Calculated properties

At the PBEsol level, L11 NiCu (#166) shows an atomic volume of 10.8 Å³ per atom.
According to PBE, SrCaTi2O6 (Pmm2) has an atomic volume of 12.3 Å³ per atom.
At the PET-OMat-S+D3(BJ) (machine-learned potential) level, Mg2SnSiN4 (#82) (external pressure of 4 GPa) shows an atomic volume of 11.9 Å³ per atom.
At the PBE+U level, MnCo3B4O12 (#148) shows an atomic volume of 8.9 Å³ per atom.
According to PBEsol, Na2LiSbO4 (#187) (biaxial ε_∥ = -0.5%, (0001) plane) has an atomic volume of 12.9 Å³ per atom.
According to PBEsol, Sr2CaWO6 (Fm-3m) (at 6 GPa) has an atomic volume of 13.3 Å³ per atom. As measured, Sr2CaWO6 (P21/c) at ambient pressure has a volume of 13.84 Å³/atom (293 K, diffraction).
According to r2SCAN, HfZr2Nb2N5 (#160) has an atomic volume of 11.4 Å³ per atom.
According to PBE+U, GdCu3Ga7 (#167) has an atomic volume of 16.9 Å³ per atom.
At the PBE level, Ti3Te4 (C2/m) (-0.5% biaxial strain in the (001) plane) shows an atomic volume of 24.0 Å³ per atom.
At the SevenNet-l3i5 (machine-learned potential) level, MnFe2Al (#139) (biaxial ε_∥ = -0.75%, (100) plane) shows an atomic volume of 11.4 Å³ per atom.
According to PET-OMAD-S (machine-learned potential), Ti2CuZnSi4 (#115) has an atomic volume of 13.5 Å³ per atom.
At the r2SCAN+D3(BJ) level, Cu2CdSnO4 (#107) shows an atomic volume of 12.4 Å³ per atom.
At the SevenNet-0 (machine-learned potential) level, In2GaAlSb4 (#156) (biaxial ε_∥ = -1.2%, (11-20) plane) shows an atomic volume of 32.9 Å³ per atom.
At the EAM (force field) level, Fe2Pd (P-6m2) shows an atomic volume of 12.9 Å³ per atom.
At the LDA level, Ag2PbGeO4 (P-3m1) (at 4 GPa) shows an atomic volume of 14.0 Å³ per atom.
According to RPBE, FeSi (Pm-3m) has an atomic volume of 10.7 Å³ per atom.